Computed values

Li4TaNb3O12 (space group R3), at 600 K / r²SCAN / lattice contribution to the thermal conductivity parallel to a 2.2 W m-1 K-1 / lattice thermal conductivity κ$_l$ in the b direction 2.2 W m-1 K-1 / κ$_{ph}$ ∥ c 2.3 W m-1 K-1
SrGeV$_2$O$_8$ (space group C2/c), for T = 600 K / r²SCAN / κ$_L$ 1.8 W m-1 K-1 / κ$_{lat}$ without phonon-isotope scattering 1.8 W m-1 K-1 / phonon thermal conductivity for a grain size of 100 nm 1.6 W m-1 K-1 / thermal diffusivity of the lattice 0.67 mm²/s / isochoric heat capacity per unit volume 2.72 MJ/(m³ K) / heat-capacity-weighted anharmonic linewidth-to-frequency ratio in percent 5.4
gadolinium orthoniobate (space group P2/c), for T = 600 K / r²SCAN / κ$_L$ 3.4 W m-1 K-1 / κ$_{lat}$ without phonon-isotope scattering 3.4 W m-1 K-1 / phonon thermal conductivity for a grain size of 100 nm 2.8 W m-1 K-1 / thermal diffusivity of the lattice 1.1 mm²/s / isochoric heat capacity per unit volume 3.05 MJ/(m³ K) / heat-capacity-weighted anharmonic linewidth-to-frequency ratio in percent 4.5
KZnP (space group P63/mmc), at 300 K / r²SCAN / κ$_L$ 6.4 W m-1 K-1 / κ$_{lat}$ without phonon-isotope scattering 6.7 W m-1 K-1 / phonon thermal conductivity for a grain size of 100 nm 4.7 W m-1 K-1 / thermal diffusivity of the lattice 4.0 mm²/s / isochoric heat capacity per unit volume 1.60 MJ/(m³ K) / heat-capacity-weighted anharmonic linewidth-to-frequency ratio in percent 0.96
zinc monosulfide (space group P3m1), for T = 300 K / r²SCAN / lattice contribution to the thermal conductivity parallel to a 31 W m-1 K-1 / lattice thermal conductivity κ$_l$ in the b direction 31 W m-1 K-1 / κ$_{ph}$ ∥ c 27 W m-1 K-1; vs measured: ZnS (F-43m): thermal conductivity = 27.2 W/(m K) (298 K, multispectral-grade CVD); ZnS (wurtzite, P63mc): thermal conductivity = 27 W/(m K) (in the basal plane)
Ba$_2$ScGaS$_5$ (space group Cmc2$_1$), for T = 300 K / r2SCAN+rVV10 / lattice contribution to the thermal conductivity parallel to a 4.8 W m-1 K-1 / lattice thermal conductivity κ$_l$ in the b direction 1.4 W m-1 K-1 / κ$_{ph}$ ∥ c 2.1 W m-1 K-1
BaBiO(BO3) (space group C2/m), at 300 K / r²SCAN / κ$_L$ 1.8 W m-1 K-1 / κ$_{lat}$ without phonon-isotope scattering 1.9 W m-1 K-1 / phonon thermal conductivity for a grain size of 100 nm 1.6 W m-1 K-1 / thermal diffusivity of the lattice 0.95 mm²/s / isochoric heat capacity per unit volume 1.94 MJ/(m³ K) / heat-capacity-weighted anharmonic linewidth-to-frequency ratio in percent 4.2
AgTa$_3$O$_8$ (space group Ibam), for T = 600 K / r²SCAN / lattice contribution to the thermal conductivity parallel to a 2.4 W m-1 K-1 / lattice thermal conductivity κ$_l$ in the b direction 2.0 W m-1 K-1 / κ$_{ph}$ ∥ c 2.1 W m-1 K-1
actinium(III) bromide (space group P6$_3$/m), for T = 600 K / r2SCAN+rVV10 / lattice contribution to the thermal conductivity parallel to a 0.71 W m-1 K-1 / lattice thermal conductivity κ$_l$ in the b direction 0.71 W m-1 K-1 / κ$_{ph}$ ∥ c 1.2 W m-1 K-1
chromium disilicide (space group Fddd), for T = 300 K / r²SCAN / κ$_L$ 27 W m-1 K-1 / κ$_{lat}$ without phonon-isotope scattering 29 W m-1 K-1 / phonon thermal conductivity for a grain size of 100 nm 19 W m-1 K-1 / thermal diffusivity of the lattice 9.4 mm²/s / isochoric heat capacity per unit volume 2.91 MJ/(m³ K) / heat-capacity-weighted anharmonic linewidth-to-frequency ratio in percent 0.49; vs measured: CrSi2 (P6222): thermal conductivity = 10.6 W/(m K) (293 K)
RbRa2Ni2F9 (space group R3m), at 300 K / r2SCAN+U / lattice contribution to the thermal conductivity parallel to a 1.4 W m-1 K-1 / lattice thermal conductivity κ$_l$ in the b direction 1.4 W m-1 K-1 / κ$_{ph}$ ∥ c 1.1 W m-1 K-1
tetragonal Nd$_2$MoO$_6$ (space group I4$_1$/acd), for T = 600 K / r²SCAN / κ$_L$ 1.9 W m-1 K-1 / κ$_{lat}$ without phonon-isotope scattering 1.9 W m-1 K-1 / phonon thermal conductivity for a grain size of 100 nm 1.8 W m-1 K-1 / thermal diffusivity of the lattice 0.72 mm²/s / isochoric heat capacity per unit volume 2.69 MJ/(m³ K) / heat-capacity-weighted anharmonic linewidth-to-frequency ratio in percent 6.4
Ba4HfAs4 (space group P42/nmc), at 600 K / r2SCAN+rVV10 / κ$_L$ 0.70 W m-1 K-1 / κ$_{lat}$ without phonon-isotope scattering 0.70 W m-1 K-1 / phonon thermal conductivity for a grain size of 100 nm 0.58 W m-1 K-1 / thermal diffusivity of the lattice 0.59 mm²/s / isochoric heat capacity per unit volume 1.18 MJ/(m³ K) / heat-capacity-weighted anharmonic linewidth-to-frequency ratio in percent 5.4
MnInGaS$_4$ (space group R3m), for T = 300 K / r2SCAN+rVV10 (remark: metallic, and in good metals electrons carry most of the heat; the lattice part leaves out scattering by electrons, so may be too high) / lattice contribution to the thermal conductivity parallel to a 6.3 W m-1 K-1 / lattice thermal conductivity κ$_l$ in the b direction 6.3 W m-1 K-1 / κ$_{ph}$ ∥ c 1.5 W m-1 K-1
K$_2$PtC$_2$ (space group P$\bar{3}$m1), for T = 600 K / r²SCAN / lattice contribution to the thermal conductivity parallel to a 1.1 W m-1 K-1 / lattice thermal conductivity κ$_l$ in the b direction 1.1 W m-1 K-1 / κ$_{ph}$ ∥ c 9.1 W m-1 K-1
Mg$_2$NiWO$_6$ (space group R3), for T = 600 K / r2SCAN+U / κ$_L$ 3.5 W m-1 K-1 / κ$_{lat}$ without phonon-isotope scattering 3.5 W m-1 K-1 / phonon thermal conductivity for a grain size of 100 nm 2.6 W m-1 K-1 / thermal diffusivity of the lattice 0.95 mm²/s / isochoric heat capacity per unit volume 3.65 MJ/(m³ K) / heat-capacity-weighted anharmonic linewidth-to-frequency ratio in percent 4.4
Na$_2$CoS$_2$ (space group Ibam), for T = 300 K / r²SCAN / lattice contribution to the thermal conductivity parallel to a 2.0 W m-1 K-1 / lattice thermal conductivity κ$_l$ in the b direction 1.4 W m-1 K-1 / κ$_{ph}$ ∥ c 1.8 W m-1 K-1
2H-MoSe2 (space group P63/mmc), at 300 K / r2SCAN+rVV10 / lattice contribution to the thermal conductivity parallel to a 49 W m-1 K-1 / lattice thermal conductivity κ$_l$ in the b direction 49 W m-1 K-1 / κ$_{ph}$ ∥ c 3.1 W m-1 K-1; vs measured: thermal conductivity = 35 W/(m K) (in the basal plane, 295 K, time-domain thermoreflectance), thermal conductivity = 2.5 W/(m K) (along c, 295 K, time-domain thermoreflectance)
magnesium wolframate (space group C2/c), for T = 600 K / r2SCAN+rVV10 / κ$_{ph}$ ∥ c 3.9 W m-1 K-1
BaCa3Te4 (space group P63/mmc), at 300 K / r2SCAN+rVV10 / κ$_L$ 3.3 W m-1 K-1 / κ$_{lat}$ without phonon-isotope scattering 3.4 W m-1 K-1 / phonon thermal conductivity for a grain size of 100 nm 2.4 W m-1 K-1 / thermal diffusivity of the lattice 2.8 mm²/s / isochoric heat capacity per unit volume 1.17 MJ/(m³ K) / heat-capacity-weighted anharmonic linewidth-to-frequency ratio in percent 1.4
Ca$_2$GaRhO$_5$ (space group Cmc2$_1$), for T = 300 K / r²SCAN / κ$_L$ 6.9 W m-1 K-1 / κ$_{lat}$ without phonon-isotope scattering 6.9 W m-1 K-1 / phonon thermal conductivity for a grain size of 100 nm 5.3 W m-1 K-1 / thermal diffusivity of the lattice 2.5 mm²/s / isochoric heat capacity per unit volume 2.76 MJ/(m³ K) / heat-capacity-weighted anharmonic linewidth-to-frequency ratio in percent 2.0
MoPt (space group Pmma), for T = 600 K / r²SCAN (remark: metallic, and in good metals electrons carry most of the heat; by r2SCAN, their part is 41 W/(m K) at 300 K; the lattice part leaves out scattering by electrons, so may be too high) / lattice contribution to the thermal conductivity parallel to a 5.3 W m-1 K-1 / lattice thermal conductivity κ$_l$ in the b direction 13 W m-1 K-1 / κ$_{ph}$ ∥ c 4.1 W m-1 K-1
MgGaN (space group P4/nmm), for T = 300 K / r²SCAN (remark: metallic, and in good metals electrons carry most of the heat; the lattice part leaves out scattering by electrons, so may be too high) / lattice contribution to the thermal conductivity parallel to a 10 W m-1 K-1 / lattice thermal conductivity κ$_l$ in the b direction 10 W m-1 K-1 / κ$_{ph}$ ∥ c 8.3 W m-1 K-1
monoclinic iron(III) arsenate (space group P2$_1$/c), for T = 600 K / r2SCAN+U / lattice contribution to the thermal conductivity parallel to a 2.4 W m-1 K-1 / lattice thermal conductivity κ$_l$ in the b direction 2.0 W m-1 K-1 / κ$_{ph}$ ∥ c 2.8 W m-1 K-1
MgTa2O6 (space group P321), at 300 K / r²SCAN / κ$_L$ 7.2 W m-1 K-1 / κ$_{lat}$ without phonon-isotope scattering 7.3 W m-1 K-1 / phonon thermal conductivity for a grain size of 100 nm 4.1 W m-1 K-1 / thermal diffusivity of the lattice 2.6 mm²/s / isochoric heat capacity per unit volume 2.78 MJ/(m³ K) / heat-capacity-weighted anharmonic linewidth-to-frequency ratio in percent 1.6
ReGaSi (space group P4/nmm), at 300 K / r²SCAN / κ$_L$ 15 W m-1 K-1 / κ$_{lat}$ without phonon-isotope scattering 15 W m-1 K-1 / phonon thermal conductivity for a grain size of 100 nm 10 W m-1 K-1 / thermal diffusivity of the lattice 5.6 mm²/s / isochoric heat capacity per unit volume 2.71 MJ/(m³ K) / heat-capacity-weighted anharmonic linewidth-to-frequency ratio in percent 0.65
Zn2VO4 (space group C2/m), at 300 K / r2SCAN+U / κ$_L$ 4.5 W m-1 K-1 / κ$_{lat}$ without phonon-isotope scattering 4.5 W m-1 K-1 / phonon thermal conductivity for a grain size of 100 nm 3.8 W m-1 K-1 / thermal diffusivity of the lattice 1.4 mm²/s / isochoric heat capacity per unit volume 3.09 MJ/(m³ K) / heat-capacity-weighted anharmonic linewidth-to-frequency ratio in percent 5.8
K$_2$PdS$_2$ (space group Immm), for T = 300 K / r²SCAN / lattice contribution to the thermal conductivity parallel to a 7.0 W m-1 K-1 / lattice thermal conductivity κ$_l$ in the b direction 1.9 W m-1 K-1 / κ$_{ph}$ ∥ c 1.9 W m-1 K-1
Ca$_2$AsI (space group R$\bar{3}$m), for T = 300 K / r2SCAN+rVV10 / lattice contribution to the thermal conductivity parallel to a 2.9 W m-1 K-1 / lattice thermal conductivity κ$_l$ in the b direction 2.9 W m-1 K-1 / κ$_{ph}$ ∥ c 1.6 W m-1 K-1
Pd2P2O7 (space group C2/c), at 600 K / r²SCAN / lattice contribution to the thermal conductivity parallel to a 3.8 W m-1 K-1 / lattice thermal conductivity κ$_l$ in the b direction 2.5 W m-1 K-1 / κ$_{ph}$ ∥ c 2.8 W m-1 K-1
Nd$_2$O$_2$(O$_2$) (space group C2/m), for T = 600 K / r²SCAN / lattice contribution to the thermal conductivity parallel to a 5.8 W m-1 K-1 / lattice thermal conductivity κ$_l$ in the b direction 5.9 W m-1 K-1 / κ$_{ph}$ ∥ c 4.2 W m-1 K-1
Sr4AlRuO8 (space group Cmmm), at 300 K / r²SCAN / lattice contribution to the thermal conductivity parallel to a 7.3 W m-1 K-1 / lattice thermal conductivity κ$_l$ in the b direction 6.4 W m-1 K-1 / κ$_{ph}$ ∥ c 7.2 W m-1 K-1